orthorhombic HfSi3C4 (Amm2), ordered, space group Amm2 / HSE / lattice parameter along the a axis 3.183 Å / lattice constant b 6.454 Å / length of lattice vector c 9.072 Å / density 5.538 g/cm³ / mean NN distance 1.916 Å
monoclinic W6Mo (C2/m), under 12 GPa / r²SCAN / lattice parameter along the a axis 18.01 Å / lattice constant b 4.428 Å / length of lattice vector c 2.714 Å / density 18.49 g/cm³ / mean NN distance 2.711 Å / min. W–1NN distance 2.710 Å
orthorhombic Al4Cu3CoTa4 (Amm2), under 10 GPa / r²SCAN / lattice parameter along the a axis 7.893 Å / lattice constant b 4.932 Å / length of lattice vector c 8.348 Å / density 11.05 g/cm³ / mean NN distance 2.501 Å
orthorhombic Fe3B (Pnma), +1% [001] uniaxial strain / GGA-PBEsol / lattice parameter along the a axis 5.228 Å / lattice constant b 6.502 Å / length of lattice vector c 4.363 Å / density 7.987 g/cm³ / mean NN distance 2.045 Å / min. B–1NN distance 2.030 Å [expt.: Fe3B (Pnma): a = 5.43, b = 6.66, c = 4.45 Å (polycrystal, X-ray and electron diffraction, on the paper's own axes); unstrained Fe3B (phase not stated): density 7.383 g/cm³ (X-ray)]
MgZnO2 (I-42d), +0.75% biaxial strain in the (001) plane / GGA-PBEsol / lattice parameter along the a axis 4.576 Å / length of lattice vector c 9.089 Å / density 4.246 g/cm³ / mean NN distance 1.974 Å / min. O–1NN distance 1.971 Å / first-shell O bond distance (max.) 1.983 Å
Ca2LaInS4 (P2/m), -1.2% biaxial strain in the (001) plane / r²SCAN / lattice parameter along the a axis 7.046 Å / lattice constant b 4.110 Å / length of lattice vector c 7.368 Å / density 3.788 g/cm³ / mean NN distance 2.868 Å / min. In–1NN distance 3.022 Å
BaSrPbF6 (Imm2) / HSE / lattice parameter along the a axis 4.242 Å / lattice constant b 5.993 Å / length of lattice vector c 12.68 Å / density 5.627 g/cm³ / mean NN distance 2.545 Å / min. Sr–1NN distance 2.525 Å
titanite-type CaGe2O5 (C2/c) / r²SCAN / lattice parameter along the a axis 6.565 Å / lattice constant b 8.809 Å / length of lattice vector c 6.896 Å / density 4.807 g/cm³ / mean NN distance 1.842 Å / lattice angle β of the conventional cell 113.2 ° [expt.: CaGe2O5 (phase not stated): density 4.86 g/cm³]
triclinic C3Se8 (P-1), under 1.5 GPa / r2SCAN+D3(BJ) / lattice parameter along the a axis 4.302 Å / lattice constant b 9.576 Å / length of lattice vector c 12.08 Å / density 4.611 g/cm³ / mean NN distance 1.903 Å / min. C–1NN distance 1.353 Å
scheelite-type LuVO4 (I41/a) / r²SCAN / lattice parameter along the a axis 4.983 Å / length of lattice vector c 11.01 Å / density 7.047 g/cm³ / mean NN distance 1.825 Å / min. Lu–1NN distance 2.306 Å / first-shell Lu bond distance (max.) 2.341 Å [expt.: LuVO4 (zircon-type, I41/amd): density 6.266 g/cm³ (single crystal, 296 K, X-ray density, single-crystal X-ray diffraction)]
LiBa4Bi3O12 (Im-3m) / HSE / lattice parameter along the a axis 8.482 Å / density 7.485 g/cm³ / mean NN distance 2.248 Å / min. Ba–1NN distance 2.999 Å / first-shell Ba bond distance (max.) 3.001 Å
trigonal Sn3HfS6Se2 (P3m1) / HSE06+D3 / lattice parameter along the a axis 3.681 Å / length of lattice vector c 24.73 Å / density 5.064 g/cm³ / mean NN distance 2.586 Å / min. Hf–1NN distance 2.547 Å / first-shell Hf bond distance (max.) 2.547 Å
tetragonal RhIrFe2Ti4 (P4/mmm) / GGA-PBEsol / lattice parameter along the a axis 4.258 Å / length of lattice vector c 6.004 Å / density 9.125 g/cm³ / mean NN distance 2.604 Å
orthorhombic Ga2Cu4AgLiS8 (Amm2), (010) biaxial strain, ε = +1% / r²SCAN / lattice parameter along the a axis 7.712 Å / lattice constant b 7.565 Å / length of lattice vector c 10.44 Å / density 4.171 g/cm³ / mean NN distance 2.286 Å / min. Ga–1NN distance 2.266 Å
tetragonal Sn3Ge3Se5Te (P4mm), (001) biaxial strain, ε = +1.6% / HSE / lattice parameter along the a axis 4.237 Å / length of lattice vector c 17.90 Å / density 5.667 g/cm³ / mean NN distance 2.710 Å / min. Te–1NN distance 2.809 Å / first-shell Te bond distance (max.) 3.280 Å
FeNiAl2 (P4/mmm) / r²SCAN / lattice parameter along the a axis 2.875 Å / length of lattice vector c 5.602 Å / density 6.043 g/cm³ / mean NN distance 2.452 Å